First-principles data

When a free-standing 2D crystal of orthorhombic SnSe (space group Pnma) (1 layer thick) is calculated with rev-vdW-DF2, the electron affinity is 3.55 eV. Experiment gives SnSe (orthorhombic (GeS-type, Pnma)) an electron affinity of 4.03 eV ((100) face, photoemission plus optical absorption).
We ran GAM on the neutral V_Se defect (next to 2 Ge and 1 Sn) in a sheet of Ge₆SnSe₈ (30-atom simulation cell) and found that its electron affinity is 4.22 eV.
When the Sb_Se defect (site 2 of 2) in a sheet of Mo₄S₅Se₂Te (substituted fraction x = 1/8) is calculated with r²SCAN (remark: doubtful), the electron affinity is 5.14 eV.
When MgMnF₄(010) surface (space group C2/c) (thickness t = 10.8 Å) is calculated with HSE, the electron affinity is 2.50 eV.
We ran r²SCAN on Cu₂SiSeTe₂(110) surface (space group Cmc2₁) (thickness t = 12.1 Å) and found that its electron affinity is 4.65 eV.
When MgZn₂O₃(112̄0) surface (space group P3̄m1) (thickness t = 6.0 Å) is calculated with HSE, the electron affinity is 3.61 eV.
When a free-standing 2D crystal of GeSSe (space group P2₁/c) (1 layer thick) is calculated with LDA, the electron affinity is 4.01 eV.
We ran BLYP on the (100) surface of Na2AgPO4 (space group I-42m) (12.1 Å film) and found that its electron affinity is 3.70 eV.
When Li₃NbO₄(100) surface (space group I4/mmm) (thickness t = 6.1 Å) is calculated with HSE, the electron affinity is 3.81 eV.
When a free-standing 2D crystal of BaBi₂O₄ (space group C2/m) (2 ML) is calculated with rVV10, the electron affinity is 2.43 eV.
We ran r²SCAN on Cs₂MnCl₆(110) surface (space group Fm3̄m) (thickness t = 10.7 Å) and found that its electron affinity is 5.71 eV.
When the (11-20) surface of RbCaCO3F (space group P-6m2) (5.1 Å film) is calculated with r²SCAN, the electron affinity is 1.13 eV.
When CsGaH₄(100) surface (space group Pnma) (thickness t = 9.9 Å) is calculated with r²SCAN, the electron affinity is 1.11 eV.
We ran optPBE-vdW on the (10-10) surface of RbNiBr3 (space group P63/mmc) (6.3 Å film) (remark: not the ground state) and found that its electron affinity is 4.32 eV.
We ran LDA on a free-standing 2D crystal of AuTlBr₄ (space group C2/m) (2 ML) and found that its electron affinity is 5.80 eV.
When Ba₂Ta₂O₇(110) surface (space group C2/m) (thickness t = 18.6 Å) is calculated with GGA-PBEsol, the electron affinity is 2.19 eV.
When the (100) surface of Ga5P4Sb (space group I-4) (8.8 Å film) is calculated with GGA-PBEsol, the electron affinity is 3.86 eV.
When CuBSSe(010) surface (space group Cc) (thickness t = 14.4 Å) is calculated with LDA, the electron affinity is 4.16 eV.
When the (010) surface of Sr2YSbO6 (space group P21/c) (11.7 Å film) is calculated with r²SCAN, the electron affinity is 3.06 eV.
When Lu₂MoO₆(101) surface (space group I4̄2m) (thickness t = 7.7 Å) is calculated with HSE, the electron affinity is 2.60 eV.
We ran HSE12+SOC on RbAuC₂(110) surface (space group P4/mmm) (thickness t = 15.8 Å) and found that its electron affinity is 2.46 eV.
When a (100)-oriented slab of AgBS₂ (ca. 13 Å thick, in the ordered crystal's own setting, outermost S sites occupied by Te) is calculated with LDA, the electron affinity is 4.21 eV.
When a (010)-oriented slab of CuInS₂ (≈8-Å-thick layer, indices in the ordered crystal's lattice basis) is calculated with BLYP, the electron affinity is 4.18 eV.
We ran TASK on beta-SrCN₂(101̄0) surface (space group R3̄m) (thickness t = 6.8 Å) and found that its electron affinity is 1.16 eV.
When NaLiZnTe₂(112̄0) surface (space group P3m1) (thickness t = 13.3 Å) is calculated with r²SCAN, the electron affinity is 2.98 eV.
We ran HISS on a free-standing 2D crystal of Hf₂S₃Te and found that its electron affinity is 4.82 eV.
When a (001)-oriented slab of ZrS₂ (≈13 Å thick, S → O substitution at the outermost S sites) is calculated with HISS+SOC, the electron affinity is 4.40 eV.
When Ga₅AlP₄As₂(010) surface (space group Cm) (thickness t = 17.5 Å) is calculated with LDA, the electron affinity is 4.47 eV.
When Ag₂SiSeTe₂(010) surface (space group Cmc2₁) (thickness t = 11.1 Å) is calculated with r²SCAN, the electron affinity is 4.21 eV.
When the (100) surface of MgHg2Zn2Se5 (space group I-4m2) (8.3 Å film) is calculated with r2SCAN+D4, the electron affinity is 4.25 eV.
When a free-standing 2D crystal of SnI₂O₆F₂ is calculated with r²SCAN, the electron affinity is 3.54 eV.
When a free-standing 2D crystal of ZrTeHI (space group R3m) (2 ML) is calculated with HISS (remark: doubtful), the electron affinity is 2.46 eV.